Calculated properties

crystal; space group; case; functional; remark; result; measured
Li₂ZnSe₂; P4₂/nmc; -; r²SCAN+rVV10; -; atomic volume 19.6 Å3/atom; -
Cd4(SH)S3Cl; P21/m; -; r²SCAN+rVV10; -; atomic volume 23.7 Å3/atom; -
YHfN₂(10-14) slab; R-3m; -; r2SCAN; on (10−14), N next to Y, H to N and Y; "Ea(NH₃* dissociation, r2SCAN) 0.59 eV; r2SCAN TS energy for NH₃ dissociation relative to the gas-phase molecule and clean surface -0.19 eV"; -
CdTe₂; Pa-3; -; r²SCANh; -; calculated energy gap 1.20 eV; CdTe2 (Pa-3): band gap 1.08 eV (film, indirect gap)
Nb₂SnC; P-3m1; -; r2SCAN; -; net magnetic moment μ 0.00 μB/atom; -
TiNbCN; P4/mmm; H in an interstitial position; r2SCAN; -; M_tot(host cell + one H atom) − M_tot(host cell) 0.00 Bohr magnetons; -
BaSi2-type BaGe₂; -; P replacing Ge; the study of a defect (r²SCAN, against HSE06's band edges); -; energy of formation of the defect with the Fermi energy at the gap centre, in the growth limit that favours it 0.37 eV; -
tetragonal LiMnO₂; -; -; HSE06; -; net magnetic moment μ 0.00 μB/atom; -
YThFeCo₃Al₂; Pmma; -; r2SCAN; -; atomic volume 17.5 Å3/atom; -
Ti₃VO₆; R3; neutral O vacancy; r2SCAN; -; total magnetic moment change ΔM upon vacancy formation 0.00 Bohr magnetons; -
Zn₄GeTe₅; P3m1; -; r²SCAN+rVV10; -; atomic volume 28.0 Å3/atom; -
CuSiB₆; Cmce; -; r2SCAN; -; atomic volume 8.9 Å3/atom; -
wurtzite BeS(11-20) slab; -; -; r²SCAN+rVV10; -; surface energy 0.79 J/m²; -
KNi₃Si₆; P-3m1; -; r²SCAN+rVV10; -; atomic volume 15.8 Å3/atom; -
Fe5B6; Cmmm; -; r2SCAN; -; E_f -0.19 eV per atom; -
RbLaO(CO3); P-6m2; (11-20) surface; r2SCAN; -; surface energy 0.52 J/m²; -